PET-OMAD-S (machine-learned potential) predicts that AlBN2 (P3m1) (-4.5% (0001) biaxial strain, out-of-plane dimension fixed) has an E_strain of 68.13 meV/atom and a mean in-plane stress (negative in compression) of -32.63 GPa.
DFT-LDA predicts that Mn2PF (R-3m) (on the lattice of Ni2PF) has a net magnetic moment μ of 1.21 Bohr magnetons per atom.
HSE06@PBE predicts that Cd3SeTe2 (Imm2) (biaxially strained by +0.75% in the (010) plane) has a theoretical lowest direct bandgap of 1.212 eV.
AM05 gives a sheet of RuCoCl6 (remark: doubtful) a work function of 5.82 eV.
rev-vdW-DF2 predicts that CrWS4 (P-6m2) (lattice parameters set to WCrSe4 values) has a theoretical Eg of 0.00 eV.
GGA-PBE gives PdCs2As2 (Cmcm) (remark: without LO-TO splitting) a highest optical phonon frequency at Γ of 278 cm-1.
GGA-PBEsol gives LaIr5 (P6/mmm) a density ρ of 17.39 g/cm3, a mean distance to the closest neighbouring atom of 2.710 angstrom, a lattice parameter along the a axis of 5.317 angstrom, a c lattice constant of 4.292 angstrom and an avg. 1NN shell distance (Ir site) of 2.645 angstrom. As measured, it has a = 5.385, c = 4.213 Å (diffraction).
r2SCAN+rVV10 gives ZnPbSe2 (P-6m2) a hole effective mass mh* harmonically averaged over directions of 1.077 m_0.
GGA-PBEsol predicts that PtTiSi2 (P21/m) (biaxially strained by +1.5% in the (001) plane) has a DOS within ~0.2 eV of EF of 0.337 states/eV per atom, an E_strain of 4.779 meV/atom and a mean in-plane stress (negative in compression) of 3.346 GPa.
GGA-PBEsol predicts that Zn4Cd3SnO8 (Cm) has a theoretical lowest direct bandgap of 1.217 eV.
GGA-PBEsol predicts that wurtzite AlN (P63mc) ([11-20] axis strained uniaxially by +3%) has an electron band mass of 0.29 m_0.
GGA-PBE predicts that Ni6PtFe (P4/mmm) ([001] axis strained uniaxially by +1.5%) has a DOS within ~0.2 eV of EF of 1.268 states/eV per atom, a spin polarization near the Fermi level of -68.15 %, a largest atomic spin magnetic moment of 2.880 Bohr magnetons, an E_strain of 1.257 meV/atom and an axial stress under uniaxial loading (tensile positive) of 2.420 GPa.
RPBE+D3+SOC predicts that AgAlO2 (R3m) (at 4.5 GPa) has a hole effective mass mh* harmonically averaged over directions of 1.624 m_0.
GGA-PBEsol gives Li2AsCl (P-6m2) (P = 2 GPa) a ΔV/V of -5.736 %.
rev-vdW-DF2 predicts that GaB5N3As3 (P-6m2) (remark: doubtful) has a heat of formation of 0.50 eV per atom.
revPBE gives rutile NbO2 (remark: doubtful: it includes the strain energy of another functional's geometry) a heat of formation of -2.36 eV per atom. Measurements on it find a formation enthalpy of -797 kJ/mol (rutile type).